DFT results

- Y₂GeO₅ in Cmc2₁, -1% biaxial strain in the (001) plane: optB88-vdW theoretical Eg 2.38 eV
- Ag₂AsPN₄ in I4̄: HSE06 hybrid DFT G_VRH 72.13 GPa, Young's modulus (Voigt–Reuss–Hill average) 189.5 GPa, max. Γ phonon freq. (computed cell) 1016 cm⁻¹, ΔH_mix relative to AgPN₂ (I4̄2d) and AgAsN₂ (I4̄2d) 3.780 meV atom⁻¹, ν (Hill average) 0.314, polycrystalline longitudinal elastic wave velocity vl 6.333 km s⁻¹
- CaAgZnAl₂ in Imm2, on the lattice of SrAgZnAl2: DFT (PBEsol) λep 0.527, mean free path le of conduction electrons at 300 K 6.952 nm
- PbSiO3 in Pm-3m: HSE06 hybrid DFT theoretical minimum direct band gap 4.247 eV
- NaAgPtF₆ in P312: DFT-LDA volume 13.6 Å3/atom
- Ba₃CaSn₂Bi₂ in Fmmm: PET-OMat-S (machine-learned potential) elastic Debye temperature θD 130.5 K
- CoPt₃O₆ in Cmmm, at 8 GPa: DFT (PBEsol) (remark: not the ground state) total magnetic moment per atom 0.30 μ_B/atom
- Mg₃BeH₄F₄ in C2: r2SCAN+D3(BJ)-ATM (remark: doubtful: it includes the strain energy of another functional's geometry) enthalpy of formation -1.81 eV atom⁻¹
- In₅PN₂Sb₂ in C2/m: r2SCAN meta-GGA (remark: doubtful: it relaxed to a cell whose proportions differ from the given one's by over 8%) volume 20.5 Å3/atom
- CaSn₃PbS₅ in Imm2: HSE06 hybrid DFT enthalpy of formation -0.78 eV atom⁻¹
- MgLa₂N₂ in I4/mmm: r2SCAN meta-GGA lattice parameter a 3.765 Å, cell parameter along the c axis 13.76 Å, ρ 5.622 g/cc, mean NN distance 2.319 Å
- V in Im-3m, +1.5% uniaxial strain along [111], other dimensions held: HSE06 hybrid DFT density of states within about 0.2 eV of the Fermi energy 1.342 states/eV per atom, avg. Fermi velocity vF 5.123 10⁵ m/s
- PbSb2O6-type SrSb2O6 in P-31m: r2SCAN meta-GGA enthalpy of formation -2.15 eV atom⁻¹
- MgHg₂Te₃ in I4̄m2, on the lattice of CdHg2Te3: HSE06 hybrid DFT theoretical Eg 0.82 eV
- SrZnO2 in Pnma, at 4 GPa: AM05 theoretical Eg 2.28 eV [expt.: SrZnO2 (Pnma): band gap 3.95 eV (nanostructure, optical absorption edge)]
- Ba₃CaIr₂Ag₂N₂ in Fmmm: rev-vdW-DF2 (remark: doubtful: it includes the strain energy of another functional's geometry) enthalpy of formation -0.54 eV atom⁻¹
- antiperovskite Ba₃SnO in Pm3̄m: DFT (PBEsol) volume 31.3 Å3/atom [expt.: volume 32.34 Å³/atom (diffraction)]
- Ca2LaTaO6 in R-3: DFT (PBEsol) incompressibility 133 GPa
- ScAl₄Sb₄P in I4̄: r2SCAN meta-GGA (remark: doubtful) me* 0.65 m_e
- Au in Fm-3m: SCAN density of states within about 0.2 eV of the Fermi energy 0.275 states/eV per atom, avg. Fermi velocity vF 13.96 10⁵ m/s
- Ti₄C₂SnP in P6̄m2: WC density of states within about 0.2 eV of the Fermi energy 0.346 states/eV per atom
- CuGa₃Bi₂Te₂ in P4̄m2: PET-MAD-S 1.6 (machine-learned potential) elastic stiffness coefficient c44 35.24 GPa, ν (Hill average) 0.268, polycrystalline longitudinal elastic wave velocity vl 3.480 km s⁻¹, aggregate shear-wave velocity VS 1.958 km s⁻¹, elastic Debye temperature θD 209.3 K
- K4SnGeSe2Te2 in Pm: HISS harmonic mean of the directional hole effective masses 0.418 m_e, ΔH_mix relative to K₂SnSeTe (P21/m) and K₂GeSeTe (P21/m) -0.905 meV atom⁻¹
- Sr2HgO3 in R-3m: HSE06 hybrid DFT enthalpy of formation -2.07 eV atom⁻¹